Calculated properties

According to r2SCAN+U, RbNiCl3 [#194] has an average volume per atom of 25.1 Å3/atom. Measurements on RbNiCl3 (P63/mmc) find a volume of 24.74 Å³/atom (diffraction).
According to PBE, LaPtAl2 [#63] has a formation energy of -0.93 eV per atom.
At the the RPA on the volume (on PBEsol's orbitals) level, TlCl2 [#121] shows a V_RPA of 33.48 Å3/atom.
According to HSE06, LiZrNF2 [#160] has a computed electronic band gap of 4.85 eV.
At the r2SCAN+U level, NiFeO2 [#141] shows a formation energy of -1.32 eV per atom.
According to r2SCAN, Eu3Y3O2N4 [#123] (remark: the magnetic order is undecided) has a maximum on-site magnetic moment of 6.47 Bohr magnetons, a saturation magnetisation μ_0M_s of 0.00 T, an abs(P(EF)) of 0.0 % and a FM stabilisation energy against the most favourable competing order of -2 meV per magnetic atom.
At the r2SCAN level, KBe2H5 [#183] shows a formation energy of -0.22 eV per atom.
At the PBE+U level, Y5Fe2O12 [#12] shows an average volume per atom of 12.8 Å3/atom.